formula  space group  theory  remark  formation enthalpy [eV/atom]  experimental value
Sb2 Sc3 Te1  C2/c, #15  optB88-vdW  doubtful: it includes the strain energy of another functional's geometry  -1.1  -
SrZn3Ga  I4mm  PBEsol  -  -0.3  -
Cl6 Cu1 Ni1  R3̄, #148  r2SCAN  -  -0.5  -
CdAl7  Fm-3m  HSE06  -  0.1  -
Al3 Ga2 N3 P2  R3m, #160  PBEsol  -  -0.6  -
HfPdMn  I4mm  RPA@PBEsol  not the ground state; doubtful: it includes the strain energy of another functional's geometry  -0.4  -
Ga1 Mn1 Ni2  P4/mmm, #123  PBEsol  -  -0.3  Ga1 Mn1 Ni2 (Fm-3m): formation enthalpy = -119.2 kJ/mol (298 K, direct reaction calorimetry)
Se1 Sn3 Te5 Zn3  P2/m, #10  PBEsol  -  -0.2  -
C10H16N2O3Se4  C2/c  r²SCAN+D3(BJ)  -  -0.1  -
Nb5CoSi2  P-4m2  LAK  doubtful: it includes the strain energy of another functional's geometry  -0.2  -
Ca1 Mg5 Se6  C2/m, #12  r²SCAN-L  -  -1.5  -
Bi4 Cd3 Cu4 Sn1  P4̄3m, #215  vdW-DF3-opt1  -  0.1  -
As4 B3 Ga3 P2  P3m1, #156  PET-MAD-S 1.6 (machine-learned potential)  -  -0.1  -
Ag3 Co1 Ti4  P4/mmm, #123  PET-OMat-S (machine-learned potential)  -  0.0  -
Mo1 N2 V3  P3m1, #156  PBEsol  -  -0.9  -
Fe1 In3 Zr2  P6₃/mmc, #194  PBEsol  not the ground state  -0.1  -
Ag1 F6 Ti1  P1̄, #2  SCAN  doubtful: it includes the strain energy of another functional's geometry  -2.8  -
C3 Nb5 Se6 Ta1  Cm, #8  rev-vdW-DF2  doubtful: it includes the strain energy of another functional's geometry  -0.8  -
W6PtAl  Pm-3  r2SCAN  -  -0.1  -
Li1 O6 Ti1 Zr2  I4/m, #87  PBEsol  -  -2.8  -
Al3 Co1 Ni2  P3̄m1, #164  HSE06  -  -0.6  -
In2GeSTe2  P3m1  LDA  doubtful: it includes the strain energy of another functional's geometry  -0.2  -
BaAlInPo4  P422  LDA  doubtful: it includes the strain energy of another functional's geometry  -0.6  -
ordered Cd₀.₂₅Zn₀.₇₅S₀.₇₅Se₀.₂₅  Amm2, #38  r2SCAN  -  -0.9  -
MnCo2Zn  R-3m  MACE-MPA-0 (machine-learned potential)  not the ground state  0.0  -
Cd2PbO4  Pbam  SevenNet-l3i5 (machine-learned potential)  -  -1.0  -
Co1 Cr1 Er6 Ga1  Immm, #71  PBE  -  -0.1  -
Li1 Mg1 Rb1 Te2  I4̄m2, #119  PBEsol  -  -1.0  -
Cl3 F1  Cmc2₁, #36  PET-MAD-S 1.6+D3(BJ) (machine-learned potential)  -  -0.3  -
Cs1 I5 Zn2  C2, #5  SCAN  doubtful: it includes the strain energy of another functional's geometry  -1.1  -
Ge5 Se7 Sn2  R3̄m, #166  LDA  -  -0.3  -
Al1 C2 Sn1 Ti4  P6̄m2, #187  PET-OMat-S (machine-learned potential)  -  -0.7  -